Calculated properties

## Ga2InPAs2 (P3m1, no. 156), (11-20)-oriented surface, 6.1 Å thin film
hybrid DFT (HSE06) results
ionization potential: 5.53 eV

## Ni2Ge (dinickel germanide) (P63/mmc, no. 194), aluminum dopant on a germanium site (Al_Ge), sublattice concentration 1/12
DFT (PBEsol) results
density of states within about 0.4 eV of the Fermi level: 0.560 states/eV per atom

## TaYBr2Cl6 (P1, no. 1)
HSE06@PBE results
computed band gap: 2.99 eV

## Sn2SiGeO8 (Immm, no. 71)
DFT (PBEsol) results
formation energy: -1.91 eV per atom

## PdMnAs (P31m, no. 157), neutral manganese-on-arsenic antisite (Mn_As) (next to 6 Mn and 3 Pd), 27-site supercell
DFT (PBE) results
mean outward shift of the defect site's first shell of neighbours: -0.014 Å
largest shift of a host atom: 0.789 Å

## VGeO4 (Cmmm), (010) surface, 12.9 Å film
DFT (PBEsol) results
work function: 5.33 eV

## GaNbO4 (gallium orthoniobate) (I-4m2, no. 119)
DFT (PBEsol) results
volume: 12.2 Å³ per atom
measured: GaNbO4 (C2): volume 12.59 Å³/atom (diffraction)

## Sn2P2IBr (Cm, no. 8)
DFT (PBEsol) results
volume: 28.6 Å³ per atom

## hexagonal close-packed yttrium, (11-20)-oriented surface, 3.6 Å thin film
DFT (r2SCAN) results
computed band gap: 0.00 eV
measured: bulk Y (α, P63/mmc): band gap 0 eV (a metal, no gap)

## cubic CsO4Cl (F-43m), (001) surface, 16.2 Å film
DFT-LDA results
ionization potential: 7.30 eV

## CrCdSe2 (R3m, no. 160), (11-20)-oriented surface, 8.3 Å thin film
DFT (PBEsol) results
surface energy: 0.33 J/m²

## Bi2Br5Cl, sheet
WC results
remark: doubtful
ionization potential: 7.36 eV